Mg₂BeCd₃Se₆ in P3m1 | PBEsol | Debye temperature from elastic constants 205.8 K
HfPtSe2Te2 in C2/m | rev-vdW-DF2 | ρ_calc 8.530 g/cm³ | mean nearest-neighbour (NN) spacing 2.653 Å | a-axis length 13.52 Å | cell parameter along the b axis 3.876 Å | c lattice constant 6.425 Å | lattice angle β of the conventional cell 114.5 deg
FePt₆Cu in P4/mmm | LDA | volume per atom 14 Å^3/atom
Cr₇Sn in Pm3̄, keeping the Cr₇Ge lattice | HSE06 | calculated bandgap 0.0 eV
Cu₄Al in R3̄m, sheared by +1.8% between the [0001] and [112̄0] axes | MACE-MPA-0 (machine-learned potential) | E_strain 0.565 meV/atom | shear stress σs 0.796 GPa
C18H12AuS12 in P-1 | PET-OMAD-S (machine-learned potential) (remark: doubtful: it includes the strain energy of another functional's geometry) | heat of formation 0.1 eV atom⁻¹
PbCd₂SeTe₂ in P3m1 | r²SCAN | calculated bandgap 0.7 eV
TaTiP in Pnma | r²SCAN | average DOS within approximately ±0.4 eV of the Fermi level 0.379 states/eV per atom
MgRhCo₂C in P4/mmm | PBEsol | heat of formation -0.2 eV atom⁻¹
zirconia in P4₂/nmc | rigid-ion Morse (force field) (remark: doubtful) | energy per atom referenced to the Pca21 structure 17.92 meV/atom
Au₂InSn₂ in P6₃/mmc | r²SCAN | heat of formation -0.2 eV atom⁻¹
GaScAl₂N₄ in I4̄m2 | RPA@r2SCAN | heat of formation -1.2 eV atom⁻¹
MnIrZn₄ in C2/m | PBEsol | volume per atom 13 Å^3/atom
MgRh₄Al₃ in P4/mmm | r²SCAN | calculated bandgap 0.0 eV
NaIn₃As₂Se₂ in P4̄m2, keeping the CuIn₃As₂Se₂ lattice | LDA | effective mass of electrons 0.07 m0
HfPd in Pmma, keeping the TiPd lattice | r²SCAN | mean nearest-neighbour (NN) spacing 2.728 Å | ⟨d⟩ from the Hf site to its 12 NNs 2.812 Å
C₁₄H₈Se₂ in P2₁/c, at 6 GPa | HSE06+D3 | cell parameter along the b axis 5.652 Å | c lattice constant 7.204 Å | ρ_calc 2.514 g/cm³ | mean nearest-neighbour (NN) spacing 1.218 Å | smallest first-neighbour distance of selenium 1.852 Å | longest Se bond length in the first coordination shell 1.854 Å; vs observed: C14H8Se2 (P21/c): a = 12.037, b = 6.025, c = 8.42 Å (on the paper's own axes)
LiTlO in C2/m | MACE-MPA-0+D3(BJ) (machine-learned potential) (remark: without LO-TO splitting) | top zone-centre optical mode 500 1/cm
platinum pernitride in Pa3̄, +1.5% [001] uniaxial strain | LAK (remark: doubtful) | directionally averaged hole effective mass (harmonic mean) 0.261 m0
C₆H₄ClNO in P2₁, at 1.5 GPa | r2SCAN+D3(BJ) | volume change -12.31 %
Zn2Gd in Fd-3m | SevenNet-0 (machine-learned potential) (remark: not the ground state) | heat of formation -0.3 eV atom⁻¹
Cs2MgSi in Cmcm | r²SCAN | directionally averaged hole effective mass (harmonic mean) 0.904 m0 | Hill shear modulus 5.50 GPa | polycrystalline Young's modulus (Hill) 14.49 GPa | Hill-averaged Poisson ratio 0.317 | isotropic aggregate VP 2.569 km s⁻¹
TaCuTe₂ in P2₁/m | PBEsol | average DOS within approximately ±0.2 eV of the Fermi level 0.306 states/eV per atom
Ta₂Nb₂Ir₅ in Immm | HSE06 | average DOS within approximately ±0.2 eV of the Fermi level 0.311 states/eV per atom